Computed values

rhombohedral Rh3Mn2Sr6O15 (space group R32, No. 155); PBE+U; volume 13.7 Å³ per atom
tetragonal BaNi2GePb (space group I4mm, No. 107); DFT (PBE); volume 23.0 Å³ per atom
α-MnTe; DFT (PBE); volume 23.2 Å³ per atom [experimental value: volume 26.62 Å³/atom (diffraction)]
ScYAl2O6 (space group P-3m1), at 5 GPa; DFT (PBE); volume 11.0 Å³ per atom
TaSe2 (space group P63/mmc); optB88-vdW; volume 23.0 Å³ per atom [experimental value: volume 21.58 Å³/atom (diffraction)]
K2NiF4-type RuSr2O4, ε_biax = +1.6% in the (001) plane; DFT (PBE); volume 14.1 Å³ per atom [experimental value: unstrained RuSr2O4 (I4/mmm): volume 13.60 Å³/atom (diffraction)]
tetragonal MgO (space group P4/mmm, No. 123); DFT (LDA); volume 15.4 Å³ per atom [experimental value: MgO (Fm-3m): volume 9.35 Å³/atom (300 K, diffraction)]
cubic Co20V2TiSi6 (space group Fm-3m, No. 225); DFT (PBE); volume 11.5 Å³ per atom
monoclinic RbCsBr8 (space group Pc, No. 7); DFT (LDA); volume 32.3 Å³ per atom
Sr2ZrSnO6 (space group Pmm2); DFT (PBE); volume 14.2 Å³ per atom
MgAgAs-type SnAuHo; MACE-MPA-0 (machine-learned potential); volume 25.2 Å³ per atom [experimental value: volume 24.22 Å³/atom (diffraction)]
orthorhombic MgCl2 (space group Ibam, No. 72); MACE-MPA-0+D3(BJ) (machine-learned potential); volume 27.9 Å³ per atom [experimental value: MgCl2 (P-3m1): volume 22.68 Å³/atom (diffraction)]
In2Ga2P3Sb (space group Amm2); PET-OMat-S (machine-learned potential); volume 25.8 Å³ per atom
CaAg4Bi2 (space group R-3m); MACE-MPA-0 (machine-learned potential); volume 23.8 Å³ per atom
trigonal TiSiC2 (space group P3m1, No. 156), ε_biax = +1% in the (0001) plane; DFT (LDA); volume 11.5 Å³ per atom
triclinic Al2GaInSb4 (space group P1, No. 1), ordered, space group P1, 58% unlike pairs; PET-MAD-S 1.6 (machine-learned potential); volume 30.6 Å³ per atom
Sn4C3Ge (space group P3m1), -1% uniaxial strain along [1-100]; rev-vdW-DF2; volume 18.9 Å³ per atom
orthorhombic BN (space group Fmm2, No. 42), ε_biax = -0.75% in the (010) plane; rev-vdW-DF2; volume 8.8 Å³ per atom [experimental value: unstrained BN (F-43m): volume 5.91 Å³/atom (diffraction)]
CuP2 (space group P21/c); DFT (PBE); volume 16.3 Å³ per atom [experimental value: volume 16.14 Å³/atom (diffraction)]
orthorhombic AlP2N3 (space group Fmm2, No. 42); r2SCAN+rVV10; volume 10.9 Å³ per atom
CsCl-type IrGa (space group Pm-3m); DFT (PBE); volume 14.3 Å³ per atom [experimental value: volume 13.55 Å³/atom (diffraction)]
rhombohedral Sn2Co3Pd3 (space group R-3m, No. 166); DFT (PBE); volume 15.1 Å³ per atom
cubic BaSeO4 (space group F-43m, No. 216); PET-OMat-S (machine-learned potential); volume 19.2 Å³ per atom [experimental value: BaSeO4 (Pnma): volume 15.65 Å³/atom (diffraction)]
cubic ZnN2O6 (space group Pa-3, No. 205), ε_[111] = -1.5%, uniaxial; DFT (PBEsol); volume 11.6 Å³ per atom
trigonal Ga2In2SSe3 (space group P3m1, No. 156), ε_biax = +1.5% in the (0001) plane; PBE+D3(BJ); volume 26.7 Å³ per atom
Sc4InAlN6 (space group C2/m), -2% uniaxial strain along [001]; DFT (r2SCAN); volume 11.0 Å³ per atom
LiLaNb2O7 (space group I-4m2); DFT (PBEsol); volume 13.3 Å³ per atom
cubic perovskite TiSrO3; LAK; volume 12.3 Å³ per atom [experimental value: volume 11.85 Å³/atom (diffraction)]
Ta5NbV2C8 (space group P2/m), +1% uniaxial strain along [100]; DFT (r2SCAN); volume 10.8 Å³ per atom
monoclinic Sn2NiCu3Ag2 (space group Pm, No. 6); DFT (PBEsol); volume 15.1 Å³ per atom
tetragonal Mo2HfSi2 (space group I4/mmm, No. 139); PET-OMat-S (machine-learned potential); volume 16.4 Å³ per atom
monoclinic Ge5Sn (space group P2/m, No. 10), ε_biax = +2.4% in the (001) plane; DFT (PBEsol); volume 25.7 Å³ per atom